Simulation summary

orthorhombic HfSi (Cmmm, orthorhombic) was studied in r²SCAN (remark: without LO-TO splitting), where its ω_max(Γ) equals 319 cm^-1.
Within GGA-PBE, rhombohedral SrCdF4 (R-3m, rhombohedral) (at 12 GPa) is found to have a cell volume per atom of 14 A^3/atom.
Within r²SCAN, GaSc2N3 (P3m1) is found to have a formation energy from the elements of -1.4 eV per atom.
rhombohedral Ti2Ni2GaP (R3m, rhombohedral) was studied in DFT-LDA, where its cell volume per atom equals 14 A^3/atom.
A 2D sheet of GeSe was studied in PET-OMat-S (machine-learned potential) (remark: doubtful: it relaxed to a cell whose proportions differ from the given one's by over 8%; without LO-TO splitting), where its ω_max(Γ) equals 244 cm^-1.
tetragonal Mn2PtNi (P4/mmm, tetragonal) was studied in RPBE (remark: not the ground state; doubtful: it relaxed to a cell whose proportions differ from the given one's by over 8%), where its bulk modulus K equals 146 GPa.
ZnSnN2 (R-3m) (on the lattice of ZnGeN2) was studied in MACE-MPA-0 (machine-learned potential), where its elastic constant C44 equals 78.46 GPa, its isotropic Poisson ratio (VRH) equals 0.347, its v_L (polycrystal) equals 7.334 km s⁻¹, its v_t (polycrystal) equals 3.548 km s⁻¹ and its Debye temperature Θ_D from the average sound velocity equals 549.4 K.
Within GGA-PBE, rutile VO2 (no spin) is found to have a N(E) within ~0.4 eV of E_F of 0.801 states/eV per atom and a ΔE with respect to the FM-initialized state of 82.37 meV per V atom.
Within CHGNet 0.3.0 (machine-learned potential), trigonal InY2AlN4 (P3m1, trigonal) (+1% biaxial strain in the (0001) plane, other dimensions held) is found to have a strain energy of 2.135 meV atom⁻¹ and a mean in-plane stress σ_∥ (positive = tensile) of 2.169 GPa.
Within SevenNet-l3i5 (machine-learned potential), rhombohedral Sc2InGaSe6 (R3, rhombohedral) is found to have a Voigt–Reuss–Hill shear modulus of 12.68 GPa, a modulus of elasticity (Hill average) of 34.00 GPa, an elastic constant C11 of 76.81 GPa, an elastic constant C12 of 40.87 GPa, an elastic constant C13 of 20.84 GPa and an elastic constant C33 of 35.86 GPa.
Within r²SCAN, rhombohedral TlGa3AlN5 (R3m, rhombohedral) is found to have a formation energy from the elements of -0.5 eV per atom.
monoclinic HfS3 (P21/m, monoclinic) (+1.5% biaxial strain in the (001) plane) was studied in r²SCAN+rVV10, where its theoretical minimum direct energy gap equals 1.528 eV. When HfS3 (monoclinic ZrSe3-type, P21/m) is measured, the smallest direct gap is 2.3 eV (nanostructure, UV-vis-NIR absorption).
orthorhombic Ru3NiSi3 (Pnma, orthorhombic) was studied in GGA-PBE, where its total magnetic moment per atom equals 0.0 μB per atom.
tetragonal Ti5Te4 (I4/m, tetragonal) (at 8 GPa) was studied in GGA-PBE, where its lattice constant a equals 9.923 Å, its lattice constant c equals 3.593 Å, its crystal density equals 7.038 g cm⁻³, its ⟨d_NN⟩ equals 2.731 Å, its shortest Ti–X distance (X in the first shell) equals 2.712 Å and its longest Ti–X distance (X = first-shell neighbor) equals 2.892 Å. Experiment gives Ti5Te4 (Ti5Te4 type, tI18, I4/m) at ambient pressure a = 10.16, c = 3.772 Å.
Mg4Te3S (Cm) was studied in PET-OMat-S+D3(BJ) (machine-learned potential), where its formation energy from the elements equals -1.0 eV per atom.
Within GGA-PBEsol, orthorhombic TiMo (Cmmm, orthorhombic) is found to have a bulk modulus K of 190 GPa.
tetragonal Hf2ZrTiO8 (I-42m, tetragonal) (-0.8% uniaxial strain along [100]) was studied in PET-OMAD-S (machine-learned potential), where its strain energy equals 0.643 meV atom⁻¹ and its σ_uniaxial (tensile > 0) equals -2.372 GPa.
Within MACE-MPA-0 (machine-learned potential), tetragonal SrPbZr2O6 (P4/mmm, tetragonal) is found to have a cell volume per atom of 15 A^3/atom.
Within MACE-MPA-0 (machine-learned potential), MgMn2O4 (Fddd) (remark: doubtful) is found to have a lowest Γ-point phonon frequency excluding acoustic modes (imaginary reported as negative) of 121.8 cm^-1.
Sr2TiMoO6 (I4/m) was studied in PET-OMat-S (machine-learned potential), where its cell volume per atom equals 13 A^3/atom.
hexagonal SiC (P-6m2, hexagonal) was studied in rev-vdW-DF2, where its N(E) within ~0.2 eV of E_F equals 0.289 states/eV per atom, its mean Fermi speed equals 10.82 10⁵ m/s and its structural energy difference relative to the R3m form equals 1383 meV atom⁻¹.
Within RPBE, trigonal GaAlCO (P3m1, trigonal) is found to have a cell volume per atom of 13 A^3/atom.
orthorhombic HfZr2TiO8 (C222, orthorhombic) was studied in GW (G0W0@PBE), where its theoretical minimum direct energy gap equals 4.803 eV.
Within GGA-PBEsol, hexagonal IrRh3 (P-6m2, hexagonal) is found to have an electronic density of states at the Fermi level N(E_F) of 1.269 states/eV per atom.
Within PBE+D3(BJ), trigonal SnReS2Se2 (P3m1, trigonal) is found to have a formation energy from the elements of -0.2 eV per atom.
Within RPBE, tetragonal IrRh (P4/mmm, tetragonal) is found to have a cell volume per atom of 14 A^3/atom.
monoclinic FeBi2SnO6 (Cm, monoclinic) was studied in GGA-PBE (remark: not the ground state), where its lattice constant a equals 6.091 Å, its lattice constant b equals 5.923 Å, its lattice constant c equals 8.345 Å, its crystal density equals 7.598 g cm⁻³, its ⟨d_NN⟩ equals 2.037 Å and its conventional unit-cell parameter β equals 91.61 °.
Within PBE0, trigonal Hg2STe (P3m1, trigonal) (remark: doubtful: the run may have ended in a false, metastable or unconverged electronic or spin state) is found to have a theoretical E_gap of 0.5 eV.
tetragonal ScLuAl2O6 (I-42m, tetragonal) was studied in r²SCAN, where its conduction-band effective mass equals 1.16 m_0.
rhombohedral Ge2SSe (R-3m, rhombohedral) was studied in PET-OMAD-S (machine-learned potential) (remark: without LO-TO splitting), where its ω_max(Γ) equals 187 cm^-1.
Y2FeCo3B4 (C222) was studied in DFT-LDA, where its N(E) within ~0.2 eV of E_F equals 0.424 states/eV per atom.
rutile TiO2 (P42/mnm, tetragonal) (+1% biaxial strain in the (001) plane, other dimensions held) was studied in r²SCAN+D3(BJ) (remark: without LO-TO splitting), where its ω_max(Γ) equals 796 cm^-1. Measurements on unstrained TiO2 (rutile, P42/mnm) find a highest zone-centre phonon of 826 cm⁻¹ (B2g, highest Raman-active mode).